Simulation summary

## cubic SrSnO3
GGA-PBE results
volume per atom: 14.2 Å³/atom
expt.: SrSnO3 (Pnma): volume = 13.13 Å³/atom (diffraction)

## cubic Ta2MoLi (Fm-3m, cubic), at the lattice parameters of Ta2MoZn
GGA-PBEsol results
lowest ω_opt(Γ) (< 0 if imaginary): 103.2 cm^-1

## trigonal ordered Hg0.25Zn0.75Se0.5Te0.5 (P3m1, trigonal), (0001)-plane biaxial strain: +1.5%
Stillinger-Weber (force field) results
strain energy: 3.898 meV per atom
mean biaxial stress (tension positive): 1.503 GPa

## hexagonal diamond Sn (P63/mmc, hexagonal), (11-20)-plane biaxial strain: -2%
GFN1-xTB (tight binding) results
strain energy: 7.830 meV per atom
mean biaxial stress (tension positive): -1.726 GPa

## rhombohedral Ta2MoVC4 (R-3m, rhombohedral), (0001)-plane biaxial strain: +1%
PET-OMAD-S (machine-learned potential) results
volume per atom: 10.3 Å³/atom

## trigonal Au3Ag4In5 (P3m1, trigonal), (0001)-plane biaxial strain: -1%
PBE+D3(BJ) results
theoretical electronic band gap: 0.00 eV

## cubic PbTiO3, external pressure of 2.5 GPa
PBE+SOC results
theoretical electronic band gap: 1.56 eV

## tetragonal TiO2 (P42/nmc, tetragonal)
MS2 results
theoretical minimum direct band gap: 2.909 eV
expt.: TiO2 (anatase, I41/amd): smallest direct gap = 3.5 eV

## trigonal GaAl2PAs2 (P3m1, trigonal), external pressure of 6 GPa
PET-OMAD-S (machine-learned potential) results
volume per atom: 20.4 Å³/atom

## NbSe2Br2 (C2/m), +1.2% biaxial strain in the (001) plane
PBE+D3(BJ) results
remark: doubtful
harmonic mean of the directional hole effective masses: 1.583 m₀

## hexagonal PbZnTe2 (P-6m2, hexagonal), external pressure of 1.5 GPa
PET-OMat-S+D3(BJ) (machine-learned potential) results
volume per atom: 33.6 Å³/atom

## CoC2N2S2, 2D slab, biaxial in-plane strain ε = +2%
LDA results
magnetic moment per atom: 0.14 Bohr magnetons per atom

## Na2SrPbS4 (I-42m)
MS2 results
theoretical minimum direct band gap: 2.203 eV

## tetragonal ordered GaP0.4As0.4Sb0.2 (I-4m2, tetragonal), (001)-plane biaxial strain: +3.6%
GGA-PBEsol results
cell length a: 4.152 Å
unit cell dimension c: 27.27 Å
volumetric mass density: 4.818 g cm⁻³
average nearest-neighbour interatomic distance: 2.468 Å
minimum distance from As to its nearest neighbors: 2.484 Å
d_max from As to its first coordination shell: 2.485 Å

## tetragonal W2CoC2 (P4/mbm, tetragonal)
GGA-PBE results
E_form: 0.54 eV/atom

## cubic Li3Ga (Fm-3m, cubic), -0.5% strain applied along the [111] axis
rev-vdW-DF2 results
theoretical electronic band gap: 0.00 eV

## rhombohedral GaFe3O6 (R3, rhombohedral)
HSE results
magnetic moment per atom: 0.50 Bohr magnetons per atom

## hexagonal ZrTaNb2N4 (P-6m2, hexagonal)
PET-MAD-S 1.6 (machine-learned potential) results
lowest ω_opt(Γ) (< 0 if imaginary): 100.5 cm^-1

## orthorhombic TiAl3 (Cmmm, orthorhombic)
optB88-vdW results
remark: without LO-TO splitting
highest Γ-point phonon frequency: 350 cm^-1

## Hf2SnO6 (P-3m1), at 2.5 GPa
GGA-PBEsol results
volume per atom: 10.6 Å³/atom

## trigonal NbW2MoS8 (P3m1, trigonal)
LDA results
near-Fermi-level density of states (DOS, window half-width ≈ 0.4 eV): 0.198 states/eV per atom

## Zr2NbWC4 (C2/m), +2.4% uniaxial strain along [100]
r²SCAN results
near-Fermi-level density of states (DOS, window half-width ≈ 0.2 eV): 0.302 states/eV per atom
strain energy: 9.237 meV per atom
axial stress under uniaxial loading (tensile positive): 10.68 GPa

## 6H-SiC (P63mc, hexagonal), starting from P63mc structure 1
r²SCAN results
theoretical minimum direct band gap: 3.568 eV
expt.: SiC (3C, F-43m): smallest direct gap = 6.0 eV (298 K)

## L12 Ni3Pt
GGA-PBEsol results
lowest ω_opt(Γ) (< 0 if imaginary): 159.3 cm^-1

## tetragonal SrMnSO2 (P4/mmm, tetragonal)
PET-OMat-S (machine-learned potential) results
remark: not the ground state
volume per atom: 15.5 Å³/atom

## Mg3ZnO4 (C2/m), C2/m order with 46% unlike pairs
rigid-ion Morse (force field) results
ΔE relative to the C2/m ordered structure (42% unlike pairs): 0.555 meV per atom

## orthorhombic In3Al3AsSb5 (Pmm2, orthorhombic)
MACE-MPA-0+D3(BJ) (machine-learned potential) results
lowest ω_opt(Γ) (< 0 if imaginary): 34.94 cm^-1

## Na2LiClBr2 (P3m1)
GW (G₀W₀@LDA) results
theoretical electronic band gap: 6.59 eV

## ZrCl (R-3m)
LDA results
DOS at the Fermi level: 0.332 states/eV per atom
mean Fermi velocity ⟨vF⟩: 2.271 10⁵ m/s

## Pb2GeSe3 (P-3m1), +1.2% shear strain between [0001] and [1-100]
GGA-PBEsol results
theoretical electronic band gap: 0.00 eV

## β-Ti
GFN1-xTB (tight binding) results
elastic tensor component C11: 105.6 GPa
elastic tensor component C12: 147.5 GPa
elastic tensor component C44: 92.38 GPa

## hexagonal Mn6AlBSb (P-6, hexagonal)
PET-OMat-S (machine-learned potential) results
remark: without LO-TO splitting
highest Γ-point phonon frequency: 581 cm^-1